DFT results

LaAuOTe (P4/nmm) by r2SCAN+rVV10 => V/N 21.7 Å³/atom
silver sesquioxide (Fdd2), non-spin-polarized by HSE06 hybrid DFT => V/N 12.7 Å³/atom [measured: Ag2O3 (Fdd2): volume = 12.36 Å³/atom (diffraction)]
Sb2B4O9 (P1) by DFT (PBE) => V/N 32.6 Å³/atom
CaNiO3 (Pnma) by r2SCAN meta-GGA => V/N 10.1 Å³/atom
potassium metatantalate (Fd-3m) by HSE06 hybrid DFT => V/N 14.8 Å³/atom [measured: KTaO3 (Pm-3m): volume = 12.69 Å³/atom (298 K, diffraction)]
K2SrSn4 (Cmc2_1) by r2SCAN meta-GGA => V/N 37.9 Å³/atom
PdI2Br2 (P2/c) by rev-vdW-DF2 => V/N 29.8 Å³/atom
K2CuAuCl6 (C2/m) by HSEsol => V/N 26.6 Å³/atom
SrCo2O3 (Cmc2_1) by r2SCAN+U => V/N 14.3 Å³/atom
Cr3ReB2 (Fmm2) by r2SCAN meta-GGA => V/N 10.0 Å³/atom
LaCrSe3 (Cmcm) by r2SCAN meta-GGA => V/N 23.1 Å³/atom
CuGaSeS (I2_12_12_1) by HSE06 hybrid DFT => V/N 20.5 Å³/atom
Yb2AlSi2 (Immm) by r2SCAN meta-GGA => V/N 20.2 Å³/atom [measured: Yb2AlSi2 (P4/mbm): volume = 19.34 Å³/atom (diffraction)]
BaSc2ZrSe6 (P312) by r2SCAN+rVV10 => V/N 30.0 Å³/atom
Y2In (Pnma) by DFT (PBE) => V/N 28.8 Å³/atom [measured: Y2In (P63/mmc): volume = 28.26 Å³/atom (diffraction)]
InTaS2 (R3m) by r2SCAN+rVV10 => V/N 20.6 Å³/atom
Cs2RbIrO6 (Fm-3m) by DFT (PBEsol) => V/N 18.8 Å³/atom
MgH(BH4) (P21) by r2SCAN meta-GGA => V/N 9.0 Å³/atom
Zr2Al2C3 (R-3m) by r2SCAN meta-GGA => V/N 12.2 Å³/atom
Ag3Ni2F7 (Amm2) by r2SCAN+U => V/N 13.2 Å³/atom
ordered K2Mg0.5Zn0.5Sn (C2/m) by r2SCAN meta-GGA => V/N 37.0 Å³/atom
Rb4RhO4 (I4/m) by r2SCAN meta-GGA => V/N 20.9 Å³/atom
ordered Ba0.5Sr0.5OsO3 (P4/mmm) by r2SCAN meta-GGA => V/N 12.7 Å³/atom
nickel thioindate (P-3m1) by r2SCAN+rVV10 => V/N 22.3 Å³/atom